Computed values

LiOsO3 (space group R-3c) by GGA-PBE => atomic volume 10 Å3/atom
hexagonal NiPtFe6 (space group P-6m2, #187) by EAM (force field) => atomic volume 12 Å3/atom
HfZrCl8 (space group P2) by PET-OMat-S+D3(BJ) (machine-learned potential) => atomic volume 28 Å3/atom
Ta3Ti (space group Fm-3m) by LDA => atomic volume 17 Å3/atom
orthorhombic Ti3HfS4O4 (space group Cmmm, #65) by WC => atomic volume 15 Å3/atom
triclinic ZnMg3Ge2Si2N8 (space group P1, #1) by PET-OMat-S (machine-learned potential) => atomic volume 11 Å3/atom
orthorhombic Ga2In2As3N (space group Fmm2, #42) by GGA-PBEsol => atomic volume 22 Å3/atom
monoclinic RhMnP4 (space group P2/m, #10) by r²SCAN => atomic volume 14 Å3/atom
tetragonal AlV (space group P4/mmm, #123) by GGA-PBE => atomic volume 14 Å3/atom
tetragonal CoFe2Mn (space group P4mm, #99) by MACE-MPA-0 (machine-learned potential) => atomic volume 12 Å3/atom
monoclinic Ni2FeC (space group Cc, #9) by PET-OMat-S (machine-learned potential) => atomic volume 10 Å3/atom
monoclinic Sn2Zr2S5Se3 (space group Pm, #6) by PBE+D3(BJ) => atomic volume 23 Å3/atom
orthorhombic InNiZr2Zn (space group Cmmm, #65) by SevenNet-l3i5 (machine-learned potential) => atomic volume 18 Å3/atom
orthorhombic TaScO4 (space group Cmc21, #36) by GGA-PBEsol => atomic volume 13 Å3/atom
B2 RuTi (space group Pm-3m, #221) by MACE-MPA-0 (machine-learned potential) => atomic volume 15 Å3/atom [measured: volume 14.42 Å³/atom (diffraction)]
monoclinic SnZrSe4 (space group C2/m, #12) by PBE+D3(BJ) => atomic volume 25 Å3/atom
trigonal YLaO3 (space group P-3m1, #164) by MACE-MPA-0 (machine-learned potential) => atomic volume 15 Å3/atom
Li8S3O (space group Pm-3m) by GGA-PBE => atomic volume 14 Å3/atom
chalcopyrite AlCuTe2 by CHGNet 0.3.0 (machine-learned potential) => atomic volume 28 Å3/atom
tetragonal ordered Sn0.5Ge0.5O2 (space group I41md, #109) by GGA-PBEsol => atomic volume 11 Å3/atom
monoclinic Rh4CoFe3Sc4 (space group P2/m, #10) by PET-OMat-S (machine-learned potential) => atomic volume 15 Å3/atom
monoclinic Mo2Nb2Se5S (space group Pm, #6) by GGA-PBE => atomic volume 19 Å3/atom
monoclinic AlInScN3 (space group Cc, #9) by PET-OMAD-S (machine-learned potential) => atomic volume 13 Å3/atom
Na3BS3 (space group C2/c) by GGA-PBEsol => atomic volume 20 Å3/atom [measured: volume 20.90 Å³/atom (diffraction)]